## chalcopyrite InLiS2 [I-42d, No. 122]
HSE06 results
calculated direct band gap: 3.31 eV
observed: InLiS2 (Pna21): band gap = 3.56 eV (295 K, optical transmittance)

## PdTbY2 [Pnma, No. 62]
r2SCAN results
D_calc: 6.53 g/cm3
energy relative to the most stable decomposition products: 2 meV per atom
D(EF): 0.92 per eV per atom

## (110) Ag2Ga2SeTe3 surface [C2, No. 5]
r2SCAN+rVV10 results
specific surface energy: 0.4 J m-2

## (20-1) MoSb2 surface [C2/m, No. 12]
r2SCAN results
work function φ: 4.7 eV

## Li8TaNb7O24 [R3]
r2SCAN results
D_calc: 4.73 g/cm3
energy relative to the most stable decomposition products: 34 meV per atom
cohesive energy (E_coh): 6.13 eV atom⁻¹

## CoMoTi4 [Cmmm, No. 65]
r2SCAN results
cell volume per atom: 16 A^3/atom

## CuO3V [C2/c, No. 15]
r2SCAN+U results
cell volume per atom: 12 A^3/atom

## calcite-type CCoO3
r2SCAN+U results
net spin moment: 0.0 μB per atom

## Ge2KLuO6 [C2/c, No. 15]
r2SCAN+rVV10 results
Debye velocity vD: 3.28 km/s
maximum sound velocity over all directions: 5.90 km/s
minimum sound velocity over all directions: 2.43 km/s
Zac (polycrystalline): 29.4 MRayl
minimum lattice thermal conductivity at 300 K (Cahill model): 0.97 W/m-K

## (111) double perovskite La2MgO6Pt surface
r2SCAN results
IP: 5.6 eV

## ZrIrAs [Pnma], no spin
r2SCAN results
E_form: -1.0 eV atom⁻¹

## CeKS2 [R-3m, No. 166]
r2SCAN results
E_form: -2.2 eV atom⁻¹

## (11-1) NdO6RuSr2 surface [C2/m, No. 12]
band alignment (HSE06, as a correction to r2SCAN+rVV10) results
remark: from the mean of two faces 0.7 eV apart; about 1.0 eV more on a face of like energy
HSE06 limiting barrier height for carriers from InP: -0.59 eV

## Ba15CdO64Ti24 [Cm, No. 8]
r2SCAN results
cell volume per atom: 14 A^3/atom

## N3SrW [C2/c, No. 15]
r2SCAN results
E_form: -0.8 eV atom⁻¹

## AuIn24As7Se48 [P1], no spin
r2SCAN+rVV10 results
cell volume per atom: 27 A^3/atom